Calculated properties

Formula & Space group & System & experiment & Theory & Remark & Result \\
\hline
1T-platinum ditelluride & - & neutral O at an interstitial site (Oᵢ), 27-atom supercell, Te-rich conditions & - & r2SCAN+rVV10 & doubtful: it includes the strain energy of another functional's geometry & formation energy -0.1 eV \\
In4Se3S & Cm & sheet, 2 layers & - & r2SCAN+rVV10 & doubtful & ionization potential 6.0 eV \\
ordered Mg₀.₅Zn₀.₅Te & Pmc2₁, #26 & (110) facet, 11.6 Å thick & - & PET-OMat-S (machine-learned potential) & - & surface energy 0.2 J/m2 \\
GeSi2N4 & P21/m & (010) surface, 5.9 Å film & - & WC & - & computed smallest direct gap 1.638 eV \\
NiSi₂ (nickel disilicide) & Fm3̄m, #225 & (111) facet, 9.3 Å thick & - & PBE & doubtful: it includes the strain energy of another functional's geometry & surface energy 1.0 J/m2 \\
Pt2Se3Te & P3m1 & sheet, 3 layers & - & PBE+D3(BJ) & - & density of states within about 0.2 eV of the Fermi level 0.275 states/eV per atom \\
BiS₃SbY₄ & P6̄m2, #187 & - & - & PET-OMat-S (machine-learned potential) & - & volume 28 Å³/atom \\
ordered In₀.₄Ga₀.₂Al₀.₄Sb & Imm2, #44 & (100) facet, 6.8 Å thick & - & PBE & - & ionization potential 4.8 eV \\
diamond cubic silicon & Fd3̄m, #227 & - & band gap 1.1 eV (diamond cubic) & PBEsol & - & computed widest gap near the Fermi level 0.570 eV; computed gap between filled and empty levels 0.570 eV \\
wurtzite gallium nitride & P6₃mc, #186 & neutral H at an interstitial site (Hᵢ), 36-atom supercell, N-rich conditions & - & rSCAN & doubtful: it includes the strain energy of another functional's geometry & formation energy 3.5 eV \\
MoSSe & P6̄m2, #187 & As incorporated on the Se sublattice (AsSe) (site 1 of 2), 1-in-12 replacement & - & r2SCAN+rVV10 & doubtful & net spin moment of the cell 0.285 μB; largest spin moment on one atom 0.055 μB \\
C15 LaRu₂ & - & Pt incorporated on the Ru sublattice (PtRu), 1-in-16 replacement & - & BLYP & doubtful: it includes the strain energy of another functional's geometry & substitution energy -1.7 eV \\
ordered Ge₀.₂Si₀.₈ & C2/m, #12 & (001) facet, H-terminated 8.3 Å slab & - & PBE & - & distance between the film's outermost nuclei other than H 6.974 Å; shortest distance between two atoms other than H 2.358 Å \\
Ge₂Pt₆Si & P31m, #157 & - & - & vdW-DF-cx & - & density of states within about 0.4 eV of the Fermi level 0.216 states/eV per atom \\
Lu3Sc5Te & P-62m & - & - & SevenNet-0 (machine-learned potential) & - & formation energy -0.3 eV/atom \\
VOBr (vanadium(III) oxybromide) & - & Cl incorporated on the O sublattice (Cl_O) in a sheet, Cl doping level: 25% & - & rev-vdW-DF2 & - & density of states within about 0.4 eV of the Fermi level 0.633 states/eV per atom; spin polarisation near the Fermi level 84.54 %; net spin moment of the cell 9.013 μB; largest spin moment on one atom 2.157 μB \\